DFT results

Task: estimate the r²SCAN result for NaBa<sub>3</sub>O(21-30) [P6<sub>3</sub>/mmc, #194].
Answer: work function 2.39 eV

Q: What does r²SCAN give for Sc<sub>5</sub>Al<sub>3</sub>(11-1) [C2/m, #12]?
A: The work function is 3.22 eV.

Task: estimate the r²SCAN result for hexagonal perovskite NaBa<sub>3</sub>Ru<sub>2</sub>O<sub>9</sub>(10-10).
Answer: work function 3.29 eV

In experiments on PtTe2 (1T, P-3m1), the work function is 4.65 eV (single crystal, (001) face, ultraviolet photoelectron spectroscopy).
Task: estimate the r²SCAN result for 1T-PtTe<sub>2</sub>(0001).
Answer: work function 4.44 eV

Q: What does r²SCAN give for B2 ScIr(110) [Pm-3m, #221]?
A: The work function is 4.18 eV.

Q: What does GGA-PBEsol give for SrY<sub>2</sub>O<sub>2</sub>(105) [I4/mmm, #139]?
A: The work function is 2.87 eV.

Task: estimate the GGA-PBEsol result for Hf<sub>4</sub>RhHg(103) [P4/mmm, #123].
Answer: work function 4.25 eV

Experiment gives Y (hcp, P63/mmc) a work function of 3.1 eV (polycrystal).
Task: estimate the r²SCAN result for the (111) surface of fcc Y [Fm-3m].
Answer: work function 3.32 eV

Q: What does GGA-PBEsol give for B2 ScPt(110) [Pm-3m, #221]?
A: The work function is 3.69 eV.

Task: estimate the r²SCAN result for MgHf<sub>4</sub>N<sub>5</sub>(201) [C2/m, #12].
Answer: work function 2.68 eV

Q: What does r²SCAN give for Sc<sub>3</sub>Cu(120) [Pnma, #62]?
A: The work function is 3.09 eV.

Task: estimate the r²SCAN result for antiperovskite Sc<sub>3</sub>InN(111) [Pm-3m, #221].
Answer: work function 4.24 eV

Q: What does r²SCAN give for Sc<sub>6</sub>Al<sub>2</sub>O(331) [Fm-3m, #225]?
A: The work function is 3.32 eV.

Task: estimate the r²SCAN result for Zr<sub>2</sub>TaC<sub>2</sub>(11-1) [C2/c, #15].
Answer: work function 3.51 eV

Task: estimate the r²SCAN result for YCrB<sub>4</sub>(211) [Pbam, #55].
Answer: work function 4.07 eV

Q: What does r²SCAN give for the (221) surface of Heusler Co2TiSn [Fm-3m]?
A: The work function is 3.82 eV.

Task: estimate the r²SCAN result for HoPt<sub>4</sub>(010) [Cmmm, #65].
Answer: work function 5.21 eV

Q: What does r²SCAN give for the (301) surface of Ti4Ni4Si7 [I4/mmm] (no spin)?
A: The work function is 4.70 eV.

Task: estimate the r²SCAN result for the (001) surface of HfNi2Si3 [I4/mmm] (no spin).
Answer: work function 5.36 eV

Q: What does r²SCAN give for CaNb<sub>4</sub>O<sub>6</sub>(001) [P4/mmm, #123]?
A: The work function is 2.64 eV.

Task: estimate the r²SCAN result for the (120) surface of Sc4Ni2C5 [Pmm2] (no spin).
Answer: work function 3.21 eV

Q: What does r²SCAN give for Ti<sub>3</sub>N<sub>2</sub>(11-20) [R-3c, #167]?
A: The work function is 3.36 eV.

Task: estimate the r²SCAN result for the (100) surface of ScHf4N4 [I4/m].
Answer: work function 2.88 eV

Q: What does r²SCAN give for CaCu<sub>4</sub>P<sub>2</sub>(10-11) [R-3m, #166]?
A: The work function is 3.93 eV.

Task: estimate the r²SCAN result for the (001) surface of NbW2Mo8 [C2/m].
Answer: work function 3.72 eV

Task: estimate the r²SCAN result for the (010) surface of Ho5SiSe5 [C2/m].
Answer: work function 3.43 eV

Q: What does r²SCAN give for the (110) surface of SrAgGe2 [Cmcm]?
A: The work function is 2.72 eV.

Q: What does r²SCAN give for the (111) surface of Ni3Si [Pm-3n] (no spin)?
A: The work function is 4.84 eV.

Task: estimate the r²SCAN result for V<sub>5</sub>Al<sub>2</sub>C<sub>3</sub>(01-12) [R-3m, #166].
Answer: work function 4.28 eV

Task: estimate the r²SCAN result for a (100)-oriented surface of purple plague (AuAl<sub>2</sub>) [Fm-3m, #225].
Answer: work function 4.53 eV

Task: estimate the r²SCAN result for ScHfN<sub>2</sub>(10-10) [P6<sub>3</sub>/mmc, #194].
Answer: work function 3.43 eV

Q: What does r²SCAN give for Nb<sub>5</sub>Ge<sub>3</sub>C(11-20) [P6<sub>3</sub>/mcm, #193]?
A: The work function is 4.50 eV.